Computed values

- Ta3Co (space group No. 123): HSE06 B_0 221 GPa
- BaPdSi2Ge (space group Fmm2): r2SCAN average DOS within approximately ±0.4 eV of the Fermi level 0.327 states/eV per atom, maximum phonon frequency at Γ (simulation cell) 330.4 cm^-1, ΔE_mix vs. I4mm BaPdSi3 and I4mm BaPdGe3 4.779 meV/atom
- Hf4Ta2Nb2Si3Ge (space group No. 5): OFR2 calculated band gap E_g 0.00 eV
- tribarium tungstate (space group No. 148): PET-OMat-S (machine-learned potential) C44 20.85 GPa, maximum phonon frequency at Γ (simulation cell) 723.8 cm^-1, ν (Hill average) 0.356, speed of sound (longitudinal, polycrystalline) 4.386 km/s, polycrystalline shear wave velocity 2.074 km/s, θ_D^el 259.1 K
- KY2F7 (space group No. 65): PBEsol cell volume per atom 16.8 Å³ per atom
- Sn5SSe3Te (space group No. 160), [0001] axis strained uniaxially by -0.75%: PBEsol cell volume per atom 26.6 Å³ per atom
- Ti2NbV2Fe (space group No. 12), -3% equibiaxial strain in (100): r2SCAN lowest optical phonon frequency at Γ (imaginary shown as negative) 127.0 cm^-1
- Cu2TlAlSe4 (space group No. 82): SevenNet-l3i5 (machine-learned potential) cell volume per atom 24.2 Å³ per atom
- CuZn5 (space group R32): SevenNet-l3i5 (machine-learned potential) (remark: doubtful: it relaxed to a cell whose proportions differ from the given one's by over 8%) arithmetic mean of the Voigt and Reuss shear moduli 16.14 GPa, aggregate Young's modulus Y (VRH) 45.41 GPa, C11 121.7 GPa, C12 76.33 GPa, C13 73.95 GPa, C33 77.31 GPa
- B19 VPt, +4.5% [001] uniaxial strain, lateral dimensions fixed: PBEsol lowest optical phonon frequency at Γ (imaginary shown as negative) 88.15 cm^-1
- InGa6P5As2 (space group No. 160), -2.25% [11-20] uniaxial strain, lateral dimensions fixed: HSE06 calculated minimum vertical band gap 1.268 eV, ΔE vs. the undeformed cell 5.488 meV/atom, σ (uniaxial, tension positive) -3.650 GPa
- CuNi3 (space group No. 69): HSE06 calculated band gap E_g 0.00 eV
- Sr2SnAgN (space group No. 123): PBEsol average DOS within approximately ±0.2 eV of the Fermi level 0.530 states/eV per atom, unscreened plasma energy averaged over polarisation directions 4.740 eV, ab-plane unscreened plasma frequency 4.821 eV, product of resistivity and electron mean free path, averaged over directions 13.87 10⁻¹⁶ Ω m², (ρλ)_ab 13.83 10⁻¹⁶ Ω m², ρ_0λ along c 13.95 10⁻¹⁶ Ω m²
- strontium thiogallate (space group No. 97): PBEsol ε_s 10.3 [measured: SrGa2S4 (orthorhombic, Fddd): static permittivity 14]
- Zr2Sn2PtS10 (space group No. 164), pressure: 0.5 GPa: vdW-DF-cx cell volume per atom 21.1 Å³ per atom
- Ba3SrCu4Sb4 (space group C2/m): r2SCAN cell volume per atom 28.5 Å³ per atom
- barium zirconate (space group No. 148): r2SCAN+D3(BJ) ε_∞ (isotropic average) 3.937, orientationally averaged refractive index in the long-wavelength limit 1.984, n_e − n_o -0.076 [measured: BaZrO3 (Pm-3m): electronic permittivity 4]
- Sr2CdO2Br2 (space group No. 12): r2SCAN+D3(BJ) formation enthalpy -2.40 eV/atom
- Ca4Nb2O9 (space group P63/m): PBEsol (remark: without LO-TO splitting) highest optical phonon frequency at Γ 798 cm^-1
- Nb2Pb (space group No. 139): PBEsol average DOS within approximately ±0.2 eV of the Fermi level 0.470 states/eV per atom, average electron speed at the Fermi level 4.508 10⁵ m/s, arithmetic mean of the Voigt and Reuss shear moduli 78.29 GPa, aggregate Young's modulus Y (VRH) 200.6 GPa, C11 239.2 GPa, C12 121.7 GPa
- potassium hexafluorotantalate (space group No. 132): mBEEF formation enthalpy -3.44 eV/atom
- Kr (space group Pm-3n): CHGNet 0.3.0+D3(BJ) (machine-learned potential) lowest optical phonon frequency at Γ (imaginary shown as negative) -31.52 cm^-1
- FeCo4Pd (space group No. 156), using the FeCo4Ni cell parameters: r2SCAN average DOS within approximately ±0.2 eV of the Fermi level 0.786 states/eV per atom, spin polarization around the Fermi energy -65.78 %, largest local magnetic moment (spin contribution) 2.772 μ_B
- Ag2CdSnS4 (space group No. 6): r2SCAN cell volume per atom 24.8 Å³ per atom
- Ca2CdZn2Te5 (space group No. 119): r2SCAN m_e* 0.19 m₀
- Lu2C3N6 (space group No. 167), [1-100] axis strained uniaxially by -0.8%: r2SCAN (remark: without LO-TO splitting) highest optical phonon frequency at Γ 2277 cm^-1 [measured: unstrained Lu2C3N6 (R-3c): highest zone-centre phonon 2080 cm⁻¹ (infrared)]
- Na2Ca2AsP (space group No. 115): r2SCAN maximum phonon frequency at Γ (simulation cell) 254.1 cm^-1, ΔE_mix vs. F-43m NaCaP and F-43m NaCaAs 1.888 meV/atom
- aluminum niobate (space group No. 13): PET-OMAD-S (machine-learned potential) B_0 204 GPa
- SrAg2SiS4 (space group No. 23): PBEsol lowest optical phonon frequency at Γ (imaginary shown as negative) 51.69 cm^-1
- MgMnNi4Au2N2 (space group No. 139), -1% equibiaxial strain in (100): r2SCAN (remark: not the ground state) average DOS within approximately ±0.2 eV of the Fermi level 0.455 states/eV per atom, spin polarization around the Fermi energy -3.58 %, largest local magnetic moment (spin contribution) 3.194 μ_B, ΔE vs. the undeformed cell 2.059 meV/atom, average in-plane normal stress (+ tensile, − compressive) -2.912 GPa
- Tl2Pb2S3 (space group C2/m), -2% biaxial strain in the (001) plane: BEEF-vdW ΔE vs. the undeformed cell 4.752 meV/atom, average in-plane normal stress (+ tensile, − compressive) -1.188 GPa
- AcRhH6 (space group R-3m), -1% biaxial strain in the (0001) plane: sX-LDA calculated band gap E_g 2.71 eV